Simulation summary

formula; space group; functional; atomic volume [Å^3/atom]; lab value
Mg4TeSe2S; No. 121; r2SCAN; 27.0; -
ZnIn2SnP4; No. 82; r2SCAN+rVV10; 23.9; -
AgAlSiO4; No. 161; PBE0; 18.2; -
SrZrGeO5; C2/c; r2SCAN+rVV10; 14.0; -
La3Te4; No. 220; r2SCAN; 32.7; volume 31.88 Å³/atom (diffraction)
MnSnO3; R3c; r2SCAN+U; 11.8; MnSnO3 (R-3): volume 12.02 Å³/atom (diffraction)
Fe13Si3; Pm-3m; r2SCAN; 11.3; -
TlGaTe2; No. 140; r2SCAN; 31.8; volume 30.48 Å³/atom (diffraction)
Ta2NbC2; No. 15; r2SCAN; 13.0; -
Ba2Sn2Bi; No. 65; r2SCAN; 37.0; -
ScMn6Si6; P6/mmm; r2SCAN; 13.0; -
BaSi2O2N2; No. 60; r2SCAN; 13.3; volume 13.27 Å³/atom (diffraction)